Zr₄Cu₄HgGe (Cmmm, #65), -0.5% (010) biaxial strain by PBEsol -> lattice constant a 4.124 Å, lattice parameter b 13.17 Å, unit-cell parameter c 6.122 Å, density 8.915 g cm⁻³, mean NN distance 2.602 Å, shortest bond length from Zr to its first coordination sphere 2.744 Å
ordered Rb₁.₅Li₀.₅O (Pn3̄m, #224) by MACE-MPA-0 (machine-learned potential) -> atomic volume 24.0 A^3/atom
SnSiS4 (P-4m2) by r2SCAN+rVV10 -> c13 13.02 GPa, c33 27.88 GPa, c44 12.21 GPa, polycrystalline Poisson's ratio ν (Hill average) 0.267
Ge₂CO₂, nanosheet, strained +3% along both in-plane axes by PET-MAD-S 1.6 (machine-learned potential) (remark: without LO-TO splitting) -> maximum zone-center phonon frequency (no LO-TO splitting) 794 1/cm
ordered SnS₀.₂₅Se₀.₅Te₀.₂₅ (Pmm2, #25), -2% (001) biaxial strain by PBEsol -> strain energy Es 7.673 meV atom⁻¹, mean biaxial stress (tension positive) -2.232 GPa
WCrO6 (P21), +5.4% shear strain between [001] and [100] by PBEsol -> calculated energy band gap 1.16 eV
TiIrO4 (Cmmm) by PBEsol -> d_max from Ti to its first coordination shell 1.973 Å
Si₄C₃Ge (Cm, #8), uniaxially strained by -3% along [100] by MACE-MPA-0 (machine-learned potential) -> atomic volume 12.8 A^3/atom
ordered AlTe₀.₅Se₀.₅ (R3m, #160) by PET-OMat-S+D3(BJ) (machine-learned potential) -> enthalpy of formation -0.43 eV atom⁻¹
Zr₂Au (I4/mmm, #139) by SevenNet-0 (machine-learned potential) -> min. optical phonon freq. at Γ (imag. as negative) 78.94 1/cm
GaAl2P3 (Cm), +3% uniaxial strain along [001] by PBE -> lattice constant a 20.07 Å, lattice parameter b 3.868 Å, unit-cell parameter c 6.577 Å, density 2.818 g cm⁻³, mean NN distance 2.387 Å, shortest bond length from Ga to its first coordination sphere 2.390 Å
PbB₂GeO₆ (R3̄, #148), -3% (0001) biaxial strain by SevenNet-0 (machine-learned potential) -> atomic volume 11.2 A^3/atom
GaAlP2 (Pmn21), -1.5% biaxial strain in the (001) plane by PBEsol -> atomic volume 20.0 A^3/atom
B2 LiAg by r2SCAN (remark: doubtful) -> average vF 9.479 10⁵ m/s
Mo3WS8 (Imm2), +0.5% biaxial strain in the (010) plane by r2SCAN -> calculated energy band gap 0.89 eV
Ca₂MoFeSi₂ (P4̄m2, #115) by PBE -> average DOS within approximately ±0.2 eV of the Fermi level 0.621 states/eV per atom, spin polarisation of the electronic states near the Fermi level 30.78 %, maximum site-projected spin moment 2.318 Bohr magnetons
ZrMoN2 (P4/mmm) by PET-OMAD-S (machine-learned potential) -> min. optical phonon freq. at Γ (imag. as negative) -140.2 1/cm
rhombohedral cesium germanium tribromide, -1% (0001) biaxial strain by GW (G0W0 from PBE) -> calculated lowest direct band-gap energy E_dir 2.617 eV
hexagonal lithium phosphide (P6₃/mmc, #194), +0.5% (112̄0) biaxial strain by PBEsol (remark: without LO-TO splitting) -> maximum zone-center phonon frequency (no LO-TO splitting) 482 1/cm
ordered CuIn₀.₅Ga₀.₅O₂ (P3̄m1, #164) by GW (G0W0 from PBE) -> calculated energy band gap 1.39 eV
gray arsenic (R3̄m, #166), uniaxially strained by +1.2% along [11̄00] by PBE+D3(BJ) -> atomic volume 21.0 A^3/atom [lab value: unstrained As (R-3m): volume 21.30 Å³/atom (4 K, diffraction)]
tetragonal PTO by HSE06 -> calculated energy band gap 2.91 eV
AlZrCN (P4/mmm), +0.75% biaxial strain in the (001) plane by PBE -> average DOS within approximately ±0.2 eV of the Fermi level 0.248 states/eV per atom, strain energy Es 1.833 meV atom⁻¹, mean biaxial stress (tension positive) 3.482 GPa
CaYAl₈ (Cmmm, #65), uniaxially strained by -1.2% along [010] by PET-OMAD-S (machine-learned potential) -> atomic volume 20.0 A^3/atom